We ran HSE12s on ordered Sn₀.₅Ge₂.₅C (#35) (under 4 GPa) and found that its volume is 17.3 Å³ per atom.

When GaRh₃CaGe (#187) is calculated with r2SCAN+D3(BJ)-ATM+SOC, the volume is 16.9 Å³ per atom.

When In₄As₃Bi (#215) is calculated with PBEsol+D3, the volume is 30.2 Å³ per atom.

When ZnIr₂V (#123) is calculated with AM05, the volume is 13.5 Å³ per atom.

When Cu₂RuW (#63) is calculated with PBEsol, the volume is 13.0 Å³ per atom.

When sphalerite-type CdSe is calculated with SevenNet-l3i5 (machine-learned potential), the volume is 29.9 Å³ per atom. In the lab, CdSe (P63mc) shows a volume of 28.05 Å³/atom (diffraction).

We ran PBEsol on ordered Rb₀.₅K₀.₅H (#160) and found that its volume is 23.7 Å³ per atom.

We ran PET-OMAD-S (machine-learned potential) on Zr₃MgN (#221) and found that its volume is 17.9 Å³ per atom.